First-principles data

At the r2SCAN level, a neutral bismuth interstitial (Bi_i) in BiZr6Sb [Pm-3] (32-atom supercell) shows a max. displacement of host atoms of 2.255 angstrom. According to PBEsol, Bi2CdBa2 [Cmc21] (remark: doubtful: the gap is so narrow that the bands may be crossed or inverted) has a calculated band-gap energy of 0.06 eV. At the r2SCAN level, the (100) ordered CdSe0.6Te0.4 surface [I-4m2] (film thickness 4.4 Å) shows a specific surface energy of 0.27 J/m². At the HSE06 level, hafnium germanate [I41/amd] shows a volume of 11.6 Å^3/atom. Experimentally, HfGeO4 (I41/a) has a volume of 10.34 Å³/atom (diffraction).